Simulation summary

Co₅PtCu₆ (space group P6̄2m, hexagonal) by r²SCAN -> density of states within about 0.4 eV of the Fermi level 0.632 states/eV per atom, spin polarisation near the Fermi level -53.42 %, shear modulus (Hill average) 66.98 GPa, Young's modulus (Hill average) 178.8 GPa, highest zone-centre vibration of the computed cell 261.4 cm⁻¹, largest spin moment on one atom 1.994 μB
tetragonal lanthanum oxyfluoride by r2SCAN+D3(BJ) -> volume 16.0 Å³/atom; vs measured: volume 16.32 Å³/atom (diffraction)
ordered SnSe₀.₂Te₀.₈ (space group C2/m, monoclinic) by PET-OMat-S (machine-learned potential) -> volume 31.8 Å³/atom
ThSi2-type yttrium disilicide (space group I4₁/amd, tetragonal), (001) plane strained biaxially by +0.5% by HSE -> volume 19.2 Å³/atom; vs measured: unstrained YSi2 (P6/mmm): volume 17.53 Å³/atom (diffraction)
MgTiAuCu (space group F4̄3m, cubic) by EAM (force field) -> shear modulus (Hill average) 22.38 GPa, Young's modulus (Hill average) 63.25 GPa, elastic constant C11 129.3 GPa, elastic constant C12 117.0 GPa, elastic constant C44 48.89 GPa, Poisson's ratio (Hill average) 0.413
Rb₂CuAuO₄ (space group Amm2, orthorhombic) by WC -> mean electron effective mass 1.67 m_e
CdIn₂Te₂Se₂ (space group C2, monoclinic) by GGA-PBEsol -> highest zone-centre vibration of the computed cell 195.4 cm⁻¹, hole mass (harmonic mean over directions) 0.150 m_e
ordered Mg₀.₇₅Zn₀.₂₅S (space group I4̄2m, tetragonal), in the Mg₃ZnSe₄ lattice by AK13 -> mean electronic relative permittivity 3.462, long-wavelength refractive index (mean over directions) 1.861, birefringence (extraordinary less ordinary index) 0.001
LaAl2Si2 (space group P-3m1), +1% biaxial strain in the (0001) plane by PET-MAD-S 1.6 (machine-learned potential) (remark: without LO-TO splitting) -> highest zone-center phonon frequency 353 cm-1
LaScCu₂O₄ (space group P3̄m1, trigonal) by GGA-PBEsol -> calculated band gap 2.22 eV
Au₂AgNiIn₂ (space group C2, monoclinic), (010) plane strained biaxially by +1% by r²SCAN -> volume 18.4 Å³/atom
Rb₂GaF₅ (space group P4/mmm, tetragonal) by HSE (remark: without LO-TO splitting) -> highest zone-center phonon frequency 514 cm-1
MgZn₅S₂Te₄ (space group Cm, monoclinic) by GGA-PBEsol -> volume 25.4 Å³/atom
TiNbSe₄ (space group P2/m, monoclinic), (001) plane strained biaxially by -2% by HSE06+D3(BJ) -> density of states within about 0.2 eV of the Fermi level 0.360 states/eV per atom, energy relative to the unstrained cell 8.501 meV/atom, mean in-plane stress, positive in tension -3.503 GPa
SrCaZnN₂ (space group I4mm, tetragonal) by MS1 -> hole mass (harmonic mean over directions) 0.805 m_e
Ge₂BiSbSe₅ (space group Cm, monoclinic), -0.5% strain applied along the [100] axis by GGA-PBEsol (remark: without LO-TO splitting) -> highest zone-center phonon frequency 185 cm-1